First-principles data

With PET-OMAD-S (machine-learned potential), we obtain for W$_{2}$Si$_{3}$C$_{5}$ in R3m a lowest zone-center optical phonon frequency (negative if imaginary) of 62.88 cm-1.
Calculations on Re$_{3}$O$_{4}$ in R$\bar{3}$m (at p = 6 GPa) with PBEsol yield a calculated energy band gap of 0.0 eV.
With PBE+D3(BJ), we obtain for TaPt$_{3}$S$_{2}$Se$_{6}$ in Pm ((010) in-plane biaxial strain of -2%) a calculated energy band gap of 0.0 eV.
Calculations on BaSrTi$_{2}$O$_{6}$ in P4/mmm ((110) in-plane biaxial strain of +2.4%) with rigid-ion Morse (force field) yield a volume of 13 Å^3/atom.
With PBE, we obtain for 3R-CaSi$_{2}$ (remark: without LO-TO splitting) an ω$_{max}$(Γ) of 415 cm-1. Experimentally, CaSi2 (layered Zintl phase, R-3m) has a highest zone-centre phonon of 415 cm⁻¹ (powder, Raman spectroscopy).
Calculations on SnGeN$_{2}$ in Ima2 ((010) plane strained biaxially by +3%, remaining dimensions unchanged) with r2SCAN yield a calculated energy band gap of 1.1 eV.
Calculations on CoAg in P$\bar{6}$m2 with PBEsol yield an average DOS within approximately ±0.2 eV of the Fermi level of 1.141 states/eV per atom, an average Fermi velocity of 3.087 10⁵ m/s, a spin polarisation near the Fermi level of -72.78 % and a maximum local spin moment of 1.789 Bohr magnetons.
With HSE06, we obtain for InS in I4/mcm a calculated E$_{g}$ (direct) of 0.700 eV. Experiment gives InS (orthorhombic, Pnnm) a smallest direct gap of 2.58 eV (single crystal, 10 K, optical absorption).
Calculations on Na$_{3}$LiI$_{4}$ in P$\bar{4}$3m with vdW-DF yield an incompressibility of 12 GPa.
With HSE06, we obtain for a sheet of CoNiO4 (+2% uniaxial strain along a shortest lattice vector, other dimensions held) a maximum local spin moment of 1.034 Bohr magnetons.
Calculations on Cd7Sn in P4/mmm with PBEsol yield a formation energy of 0.0 eV atom⁻¹.
Calculations on tetragonal BaO2 in I4/mmm (-1.6% biaxial strain in the (100) plane) with PBEsol yield a lowest zone-center optical phonon frequency (negative if imaginary) of 161.9 cm-1, a direction-averaged optical dielectric constant of 3.714 and an orientationally averaged refractive index in the long-wavelength limit of 1.927. When unstrained BaO2 (I4/mmm) is measured, the refractive index is 1.85 (at 589 nm, greatest principal value).
With PBE, we obtain for Co10NiCu in P3m1 (-0.8% biaxial strain in the (0001) plane) a unit cell dimension a of 2.482 angstrom, a lattice constant c of 24.55 angstrom, a ρ of 9.027 g cm⁻³, an average nearest-neighbor distance ⟨d$_{NN}$⟩ of 2.463 angstrom, a smallest first-neighbour distance of nickel of 2.482 angstrom and a largest Ni–ligand distance in the first coordination shell of 2.506 angstrom.
Calculations on SnO in P6$_{3}$mc with r²SCAN+rVV10 yield a ρ of 5.675 g cm⁻³, an average nearest-neighbor distance ⟨d$_{NN}$⟩ of 2.173 angstrom, a unit cell dimension a of 4.112 angstrom, a lattice constant c of 5.383 angstrom and a shortest Sn–X distance (X any atom) of 2.173 angstrom. Measurements on SnO (cubic or tetragonal) find a density of 6.446 g/cm³.
With PET-OMat-S (machine-learned potential), we obtain for Ta$_{2}$TiVC$_{4}$ in Pmmm ((010) plane strained biaxially by +1.6%, remaining dimensions unchanged) a total energy per atom referenced to zero strain of 11.52 meV/atom and an average in-plane stress (tensile positive) of 10.45 GPa.
With PET-OMAD-S (machine-learned potential), we obtain for wurtzite SiGe a lowest zone-center optical phonon frequency (negative if imaginary) of 68.80 cm-1.